With hybrid DFT (HSE06), we obtain for tetragonal Ba3 Hf2 O7 [I4/mmm] an E<sub>form</sub> of -3.33 eV atom⁻¹.
With DFT (r2SCAN), we obtain for Ru4GaGe3 [Im-3m] an E<sub>form</sub> of -0.27 eV atom⁻¹.
Calculations on orthorhombic Sc<sub>2</sub>Se<sub>3</sub> (scandium(III) selenide) [Fddd] with r2SCANh yield an E<sub>form</sub> of -2.03 eV atom⁻¹.
With DFT (r2SCAN), we obtain for orthorhombic Al2 C3 Mg1 Si1 [Pmmn] an E<sub>form</sub> of -0.16 eV atom⁻¹.
Calculations on orthorhombic La1 Ru1 Si2 [Cmcm] with DFT (r2SCAN) yield an E<sub>form</sub> of -0.88 eV atom⁻¹.
With DFT (r2SCAN), we obtain for monoclinic Mn3 O8 V3 [P2/c] an E<sub>form</sub> of -2.38 eV atom⁻¹.
Calculations on orthorhombic Al1 Li1 Mg2 O4 [Cmmm] with DFT (r2SCAN) yield an E<sub>form</sub> of -2.96 eV atom⁻¹.
With r2SCAN+rVV10, we obtain for orthorhombic Li2 Ni1 O6 Te1 [Pnn2] an E<sub>form</sub> of -1.51 eV atom⁻¹.
With r2SCAN+rVV10, we obtain for BiCuSe2 [P3m1] an E<sub>form</sub> of -0.23 eV atom⁻¹. Measurements on BiCuSe2 (phase not stated) find a formation enthalpy of -105.9 kJ/mol (298 K, EMF).
With r2SCAN+U, we obtain for monoclinic Co2 Cu1 H1 O4 [P2<sub>1</sub>/m] (NSP calculation) an E<sub>form</sub> of -1.13 eV atom⁻¹.
With r2SCAN+rVV10, we obtain for hexagonal Na6 Pt2 Te3 [P6/mmm] an E<sub>form</sub> of -0.54 eV atom⁻¹.
Calculations on orthorhombic silicon diselenide with r2SCAN+rVV10 yield an E<sub>form</sub> of -0.49 eV atom⁻¹. When it is measured, the formation enthalpy is -180 kJ/mol (298 K, thermochemical tables).